When baddeleyite (ZrO2) (biaxial ε∥ = -1.6%, (100) plane) is calculated with rigid-ion Morse (force field), the strain energy Es is 8.701 meV atom⁻¹ and the average of the two in-plane principal stresses (tension taken as positive) is -7.466 GPa.

When TaWCo6 (space group P4/mmm) (-3.6% uniaxial strain along [110]) is calculated with LAK (remark: doubtful), the net spin moment is 0.35 μB/atom.

We ran DFT (PBEsol) on NbTi3Si2Ge2 (space group Pmmm) ([001], [010] shear strain component = +1.5%) and found that its ⟨dNN⟩ is 2.596 Å, its shortest center-to-vertex distance in the Ti coordination polyhedron is 2.572 Å and its maximum first-shell bond length around titanium is 2.982 Å.

When rock-salt SnTe (space group Fm-3m) is calculated with DFT (PBEsol), the average volume per atom is 30.9 Å3/atom. As measured, it has a volume of 31.11 Å³/atom (diffraction).

We ran GFN1-xTB (tight binding) on Si5CGe4 (space group R3m) (-2% axial strain in the [0001] direction) and found that its DOS near EF (about ±0.2 eV) is 0.057 states/eV per atom, its strain energy Es is 3.857 meV atom⁻¹ and its σ (uniaxial, tension positive) is -3.011 GPa.

When LiBSe2 (space group Cm) is calculated with PBE0 (remark: doubtful: the step to a band edge, which was taken from another method's bands, may not hold here), the calculated band gap is 0.88 eV.

When BiNbTe4 (space group P2_1/m) is calculated with r²SCAN+D3(BJ), the shortest center-to-vertex distance in the Te coordination polyhedron is 2.764 Å and the maximum first-shell bond length around tellurium is 3.799 Å.

When AlBNAs (space group R3m) (biaxial ε∥ = -1.5%, (0001) plane) is calculated with CHGNet 0.3.0 (machine-learned potential), the average volume per atom is 12.9 Å3/atom.

When ordered PbZr0.5Ti0.5O3 (space group R3m) is calculated with DFT (PBE), the calculated Eg^dir is 2.840 eV.

We ran rev-vdW-DF2 on ordered AlSe0.75S0.25 (space group P3m1) (keeping the Ga4Se3S lattice) and found that its harmonic mean of the directional hole effective masses is 0.406 m_0.

When TiCO4 (space group Cmmm) is calculated with SevenNet-0 (machine-learned potential) (remark: without LO-TO splitting), the highest phonon wavenumber at q = 0 (without LO–TO splitting) is 1004 cm-1.

When FeB-type ThSi is calculated with MACE-MPA-0 (machine-learned potential), the average volume per atom is 23.9 Å3/atom. In experiments on it, the volume is 24.08 Å³/atom (diffraction).

When Cu3Au-type Ni3Pt is calculated with WC, the DOS near EF (about ±0.2 eV) is 1.676 states/eV per atom, the spin polarisation of the electronic states near the Fermi level is -66.92 % and the largest atomic spin magnetic moment is 0.711 Bohr magnetons.

We ran MACE-MPA-0 (machine-learned potential) on V6FeGe (space group Pm-3) and found that its K0 is 159 GPa.

When hexagonal close-packed Pt (biaxial ε∥ = +1.5%, (0001) plane) is calculated with DFT (PBEsol), the softest optical mode frequency at q = 0 (negative if unstable) is 23.36 cm-1.

When rock-salt TiN (space group Fm-3m) (biaxial ε∥ = -1.5%, (110) plane) is calculated with DFT (PBE), the density is 5.471 g/cm^3, the ⟨dNN⟩ is 2.093 Å, the shortest center-to-vertex distance in the N coordination polyhedron is 2.093 Å, the maximum first-shell bond length around nitrogen is 2.118 Å and the out-of-plane strain ε⊥ for the (110) orientation is 0.909 %. As measured, unstrained TiN (Fm-3m) has a density of 5.43 g/cm³ (theoretical density).

When GdP (space group Fm-3m) is calculated with DFT (PBEsol), the net spin moment is 3.49 μB/atom.

We ran DFT (r2SCAN) on MgCu2-type ZrV2 (biaxial ε∥ = -1.2%, (001) plane) and found that its density is 6.484 g/cm^3, its ⟨dNN⟩ is 2.714 Å, its shortest center-to-vertex distance in the Zr coordination polyhedron is 3.016 Å, its maximum first-shell bond length around zirconium is 3.180 Å and its out-of-plane strain ε⊥ for the (001) orientation is 2.632 %. As measured, unstrained ZrV2 (Fd-3m) has a density of 6.4 g/cm³.

We ran DFT (PBEsol) on ordered CuIn0.5Ga0.5S2 (space group I-4) and found that its ΔEf is -0.57 eV/atom.

We ran DFT (PBE) on a two-dimensional structure of V2MoReS8 (+3% in-plane uniaxial strain perpendicular to the shortest lattice vector) and found that its work function Φ is 5.79 eV.

When SrCu2O3 (space group Cmmm) (external pressure of 3 GPa) is calculated with DFT (LDA), the softest optical mode frequency at q = 0 (negative if unstable) is 119.8 cm-1.

We ran PET-OMat-S (machine-learned potential) on LuGaPAs (space group Pmm2) (biaxial ε∥ = +1.6%, (010) plane) (remark: without LO-TO splitting) and found that its highest phonon wavenumber at q = 0 (without LO–TO splitting) is 293 cm-1.

We ran DFT (PBEsol) on normal spinel MgIn2S4 and found that its lattice parameter a is 10.75 Å, its density is 4.090 g/cm^3, its ⟨dNN⟩ is 2.505 Å, its shortest center-to-vertex distance in the Mg coordination polyhedron is 2.463 Å and its maximum first-shell bond length around magnesium is 2.463 Å. In the lab, it shows a = 10.708 Å (spinel) and a density of 4.132 g/cm³ (spinel, X-ray density).

When epsilon-InSe is calculated with PET-OMat-S+D3(BJ) (machine-learned potential), the average volume per atom is 29.3 Å3/atom.

We ran revPBE on TaW2Mo2C5 (space group P-6m2) (ordered, space group P-6m2, 13% unlike pairs) and found that its DOS near EF (about ±0.4 eV) is 0.295 states/eV per atom.

We ran DFT (LDA) on AlNO4 (space group I-4) and found that its average volume per atom is 10.4 Å3/atom.

When MgZn3S4 (space group Pm-3m) (at 7.5 GPa) is calculated with DFT (LDA), the calculated band gap is 0.00 eV. In experiments on Zn0.75Mg0.25S (alloy, P63mc), the band gap is 3.95 eV (film, 300 K, optical transmission).

We ran DFT (PBEsol) on NbPSe (space group Immm) (+2% axial strain in the [010] direction) and found that its average volume per atom is 17.2 Å3/atom. Experimentally, unstrained NbPSe (Immm) has a volume of 17.15 Å³/atom (diffraction).

We ran DFT (r2SCAN) on Y2TlGaO6 (space group R3) and found that its average volume per atom is 13.2 Å3/atom.

When rock-salt HfC (space group Fm-3m) is calculated with PET-MAD-S 1.6 (machine-learned potential), the Voigt–Reuss–Hill shear modulus is 176.5 GPa, the Hill Young's modulus EH is 417.7 GPa, the C11 is 494.1 GPa, the C12 is 82.85 GPa, the C44 is 159.3 GPa and the ν (Hill average) is 0.183. In the lab, it shows a shear modulus of 179 GPa (ceramic, 298 K, self-bonded sintered compact), a Young's modulus of 464 GPa, a C11 of 500 GPa, a C12 of 114 GPa (B1 NaCl, 298 K), a C44 of 180 GPa (B1 NaCl, 298 K) and a Poisson's ratio of 0.18 (cubic).

We ran GFN1-xTB (tight binding) on a sheet of W2S3Se (+4% uniaxial strain along a shortest lattice vector, other dimensions held) and found that its calculated Eg^dir is 1.812 eV.

We ran PBE+D4 on BaLaBi (space group I4/mmm) and found that its average volume per atom is 39.2 Å3/atom.